YAl2Si2 (P-3m1)
functional: PBEsol, at 300 K with vibrations
PBEsol volume at room temperature including vibrational effects: 19.84 Å^3/atom
measured: volume 20.06 Å³/atom (diffraction)

Mg2PtGa (P63/mmc)
functional: r²SCAN
magnetic moment per atom: 0.00 μB/atom

TiSnO4 (P2/c, No. 13)
functional: PBEsol, of the electrons alone, at long wavelengths
refractive index n: 2.425
optical birefringence: 0.086

Na2Sb(AsF6)F6 (P-3, No. 147)
functional: r²SCAN
V/N: 14.2 Å^3/atom

SrBiO2Br (Cmcm)
functional: r2SCAN+rVV10
V/N: 20.7 Å^3/atom
measured: volume 20.88 Å³/atom (diffraction)

RbZr3C2O2 (P3m1, No. 156)
functional: r²SCAN
phonon-limited electrical resistivity at room temperature in the lowest-resistivity direction: 14.93 uOhm cm
resistivity anisotropy ρ_max/ρ_min: 1400.77
phonon-limited resistivity at 77 K from the Ziman formula (r2SCAN): 1.44 uOhm cm
phonon-limited temperature coefficient of resistivity α (r2SCAN, 300 K): 0.48 % per K
r2SCAN Drude scattering time τ at room temperature: 15.9 fs
intraband plasma energy at the r2SCAN level: 3.71 eV

ReAlSi (P4/mmm, No. 123)
functional: PBE
density: 9.72 g/cc
signed distance to the hull of all other phases (positive above): 58 meV per atom
crystal binding energy relative to isolated atoms: 5.68 eV atom⁻¹
total density of states (TDOS) at EF: 0.11 per eV per atom

La6YTh (Fm-3m, No. 225)
functional: PBEsol
logarithmic average phonon frequency ω_log: 7.4 meV
defect-free London length λL: 90 nm
intrinsic coherence length ξ0: 11 nm
superconducting gap variation over the Fermi surface: 15 %
λ × mean-squared phonon energy: 107 meV²

RbSnI3 (Pm-3m, No. 221)
functional: r2SCAN+rVV10
V/N: 46.3 Å^3/atom
measured: RbSnI3 (Pnma): volume 41.84 Å³/atom (diffraction)

TaTeSe (Cm)
functional: r2SCAN+rVV10
density: 8.66 g/cc
crystal binding energy relative to isolated atoms: 5.17 eV atom⁻¹
total density of states (TDOS) at EF: 0.40 per eV per atom

InHSe2 (Cmc2_1, No. 36)
functional: G0W0 with spin-orbit coupling
theoretical bandgap: 2.24 eV

NaI2O4F3 (C2/m, No. 12)
functional: HSE06
theoretical bandgap: 4.98 eV

LiNb2Se4 (P-3m1, No. 164)
functional: r2SCAN+D4
density: 6.08 g/cc
total density of states (TDOS) at EF: 0.481 per eV per atom

NaH3S2 (C2/m, No. 12)
functional: HSE06
theoretical bandgap: 4.53 eV

AgHg3Te3I (Cm, No. 8)
functional: HSE06+D3
theoretical bandgap: 0.50 eV

Ba5Nb2Pd4 (P4/mmm, No. 123), wavelength: 633, thickness: 10
functional: PBEsol, for the best-conducting or the mean polarisation
energy of the first plasmon for the polarisation of highest conductivity or averaged over polarisations: 8.37 eV

Th2PbSb (R-3m, No. 166)
functional: r2SCAN+rVV10
ΔEf: -0.78 eV atom⁻¹

Cd3ZnTe4 (I-42m, No. 121)
functional: r2SCAN+rVV10
density: 5.77 g/cc
signed distance to the hull of all other phases (positive above): 4 meV per atom
crystal binding energy relative to isolated atoms: 2.48 eV atom⁻¹

A15 Ta3Sb
functional: r²SCAN
lowest principal value of ρe-ph at room temperature from the r2SCAN functional: 63.55 uOhm cm

Li2HgCl4 (I-42m, No. 121)
functional: DD-r2SCANH with spin-orbit coupling
theoretical bandgap: 5.87 eV

SrIr2GeSi (I4mm, No. 107)
functional: r²SCAN
bulk resistivity at room temperature: 16.8 uOhm cm

HgHfF6 (R-3, No. 148)
functional: r²SCAN
static dielectric constant: 8.6

CuZnTeI (P3m1)
functional: HSE06
V/N: 28.9 Å^3/atom

ScNiAl5 (P4/mmm, No. 123)
functional: r²SCAN
bulk resistivity at room temperature: 9.7 uOhm cm